CsRbSnBr2I4 (Cm, monoclinic) by RPBE → calculated band gap Eg 0.8 eV
(11-20) RuIr surface (P-6m2, hexagonal), 8.1 Å thick film by PBEsol → work function φ 4.9 eV
CsCl-type TiFe by PBE → unit-cell parameter a 2.954 Å, theoretical density 6.678 g/cc, average nearest-neighbour interatomic distance 2.559 Å, avg. distance from Fe to its 8 NNs 2.559 Å; vs experimental value: a = 2.976 Å (bcc), density 6.5 g/cm³ (298 K, as-cast)
(100) GaAlTeO6 surface (P-421m, tetragonal), 9.1 Å thick film by PBE → calculated band gap Eg 1.2 eV
ordered W0.5Mo0.5Te2 (C2/m, monoclinic) by PBE (remark: doubtful) → direction-averaged hole mass mh (harmonic mean) 1.437 m_0
ScGaO3 (R-3, rhombohedral) by LDA (remark: doubtful: it includes the strain energy of another functional's geometry) → excess enthalpy over a mechanical mixture of R-3 Sc2O3 and R-3 Ga2O3 29.51 meV per atom
1T-lithium titanium disulfide (P-3m1, trigonal), neutral Li-on-Ti antisite defect, pure-element reservoirs, 36-atom supercell by RPBE (remark: doubtful: it includes the strain energy of another functional's geometry) → E_f 1.1 eV
ordered Al0.75In0.25P0.5As0.5 (Pm, monoclinic) by PET-OMat-S+D3(BJ) (machine-learned potential) → excess enthalpy over a mechanical mixture of R3m In2PAs and R3m Al2PAs 22.79 meV per atom
SrCuSb (P63/mmc, hexagonal), neutral Sb-on-Cu antisite defect, pure-element reservoirs, 24-atom supercell by r2SCAN → E_f 1.1 eV
TiMoTe4 (P-6m2, hexagonal), neutral O interstitial, pure-element reservoirs, 24-atom supercell by PBE (remark: doubtful: it includes the strain energy of another functional's geometry) → E_f -2.2 eV
SnPtS2Se2 (Pm, monoclinic) by PBE+D3(BJ) (remark: doubtful: the gap is so narrow that the bands may be inverted) → electron effective mass m* 0.66 m_0
(100) TaWMo surface (Fmm2, orthorhombic), 6.4 Å thick film by PBEsol → E_surf 3.9 J/m2
TiSi3O8 (C2/m, monoclinic) by HSE06 → calculated largest spacing between adjacent energy levels near the Fermi level 3.563 eV, calculated HOMO-LUMO gap 3.563 eV
(110) PdZnAl surface (F-43m, cubic), 4.1 Å thick film by PBEsol (remark: doubtful) → electronic density of states near the Fermi level (within about 0.2 eV) 0.381 states/eV per atom
InGaAl2N4 (Cm), (010) surface, 6.4 Å film by PBEsol → electron affinity 4.1 eV
gallium telluride (R3m, rhombohedral) by PET-MAD-S 1.6+D3(BJ) (machine-learned potential) → V/N 30 Å3/atom; vs experimental value: GaTe (C2/m): volume 29.94 Å³/atom (diffraction)